Task: estimate the r2SCAN+rVV10 result for the (01-1) surface plane of BiO4Zr (P-1) (remark: about 0.4 eV less on a face of like energy).
Answer: depth of the conduction band minimum below the vacuum level in semilocal DFT 4.86 eV and semi-local DFT ionization potential (IP) 6.16 eV

Q: What does DD-r2SCANH give for layered perovskite Ca3O7Ti2?
A: The calculated bandgap is 4.7 eV.
Experiment gives Ca3O7Ti2 (Cmc21) a band gap of 3.94 eV (single crystal, 300 K, optical absorption).

Q: What does r2SCAN+U give for the (110) surface plane of Ca2MoO6Ta (P21/c)?
A: The surface energy per unit area is 1.5 J m-2.

Task: estimate the r2SCAN result for the (201) surface plane of AsRhSr (P213).
Answer: E_ad of H using r²SCAN -0.479 eV, r2SCAN E_ad(CO) -1.80 eV and ΔE(H*) − ΔE(CO*) computed with r2SCAN 1.32 eV

Q: What does r2SCAN give for SrMgP3O2N5 (P21/c)?
A: The compression modulus is 111 GPa.

Task: estimate the r2SCAN result for Ti3Ag2 (I4/mmm).
Answer: heat of formation 0.0 eV per atom

Q: What does r2SCAN give for Ga2Mo (Cmcm)?
A: The net spin moment is 0.0 Bohr magnetons per atom.

Task: estimate the r2SCAN+U (on a learned potential's structures, which DFT didn't relax again where its forces were small, with any size correction from that potential's own relaxations) result for Cu3GdO7Sr2 (Pmmm).
Answer: E_m(V_O) along the lowest-barrier path 0.32 eV

Q: What does r2SCAN give for ordered W0.625Mo0.375 (P4/mmm)?
A: The compression modulus is 303 GPa.

Q: What does r2SCAN give for HfO8P2Sr (C2/m)?
A: The compression modulus is 68 GPa.

Q: What does r2SCAN give for V2Al3 (P4/m)?
A: The G-modulus is 84 GPa and the Young modulus is 210 GPa.

Task: estimate the r2SCAN result for hematite (iron sesquioxide).
Answer: density 5.32 g cm⁻³ and cohesive energy (E_coh) 5.26 eV per atom
As measured, it has a density of 5.1 g/cm³ (hematite, natural mineral) and a cohesive energy of 2404.3 kJ/mol (298.15 K, atomisation enthalpy at 298 K).

Q: What does PET-MAD, on structures that it relaxed and DFT didn't give for the (010) surface plane of CeP2Tc4 (Cmmm) (remark: on (010), next to Ce and P)?
A: The MLIP activation barrier E_a for H2 dissociation from the gas phase at MLIP-optimized geometries is 0.641 eV, the transition-state energy for H2 dissociation (MLIP energies and geometries) is 0.64 eV and the co-adsorption energy of neighbouring H2 fragments from a machine-learning interatomic potential at its own optimised geometries is 0.46 eV.

Q: What does HSEsol give for Ba15KSn8Te24 (P1)?
A: The net spin moment is 0.0 Bohr magnetons per atom.

Q: What does r2SCAN give for IrO4Ru (Cmmm)?
A: The compression modulus is 285 GPa.

Q: What does r2SCAN+rVV10 give for Ba2Ga3Ge (Pmm2)?
A: The density is 5.53 g cm⁻³, the decomposition energy (negative if stable) is 9 meV per atom, the cohesive energy (E_coh) is 3.57 eV per atom and the Fermi-level density of states is 0.45 per eV per atom.

Q: What does HSE06 give for BiO6Pr3 (R-3) (remark: 4f levels left out)?
A: The calculated bandgap is 3.8 eV.

Task: estimate the r2SCAN result for BaIn6Pt (P4/mmm).
Answer: calculated bandgap 0.0 eV

Task: estimate the r2SCAN result for the (101) surface plane of CaNb3O6 (Immm).
Answer: ionisation energy 3.2 eV

Q: What does r2SCAN give for the (11-1) surface plane of double perovskite CaO6Sr2U?
A: The surface energy per unit area is 1.1 J m-2.

Task: estimate the r2SCAN+U, scaled to measurement result for F2O6S2Zn (P-3).
Answer: r²SCAN+U emission energy E_em of Mn²⁺ 2.01 eV

Task: estimate the r2SCAN result for the (101) surface plane of CaCo3Si2 (Imma).
Answer: vacuum work function 4.0 eV

Task: estimate the r2SCAN+rVV10 result for Ag2Ba2HfSe5 (C2/m).
Answer: G-modulus 25 GPa and Young modulus 66 GPa

Q: What does r2SCAN give for La2Pd2O5 (P42/m)?
A: The atomic volume is 14 Å³ per atom.
Experiment gives La2Pd2O5 (P42/m) a volume of 14.05 Å³/atom (diffraction).

Q: What does r2SCAN give for the (211) surface plane of antiperovskite Fe3NRh (Pm-3m)?
A: The surface energy per unit area is 2.1 J m-2.

Task: estimate the r2SCAN result for hexagonal BaTiO3 (P63/mmc).
Answer: heat of formation -3.4 eV per atom
In the lab, BaTiO3 (P4mm) shows a formation enthalpy of -1659.8 kJ/mol, or -3.4405 eV/atom (298 K).

Q: What does r2SCAN give for Hf2N3Ti (P-3m1)?
A: The heat of formation is -1.9 eV per atom.

Q: What does r2SCAN+rVV10 give for CaCuSn3 (Cmmm)?
A: The elongation of the equilibrium crystal habit is 1.27, the equilibrium crystal shape (ECS) flatness is 1.04, the Wulff-shape surface energy Σγ_hkl A_hkl/ΣA_hkl is 0.787 J m-2, the formation energy of a 5-nanometer particle is -0.177 eV per atom and the sphericity of the Wulff shape is 0.94.

Task: estimate the r2SCAN result for the (001) surface plane of Ag4CuLi3 (I4/mmm).
Answer: surface energy per unit area 0.8 J m-2

Q: What does r2SCAN give for Mg4Mo2O9 (C2/c)?
A: The compression modulus is 158 GPa.

Q: What does r2SCAN give for Sc3Si3V2 (P63/mcm)?
A: The maximum local magnetic moment is 1.44 μB, the spontaneous magnetization is 0.00 T, the abs((N_↑ − N_↓)/(N_↑ + N_↓)) at E_F is 0.00 % and the lowest energy among non-FM spin configurations, referenced to FM is -79 meV per magnetic atom.

Q: What does a hybrid's calculation of manganese's light (HSE06 ΔSCF on r2SCAN+U's structure, scaled to measurement) give for ZnSO4 (anhydrous zinc sulfate) (I-4)?
A: The emission energy E_em of Mn²⁺ is 2.25 eV.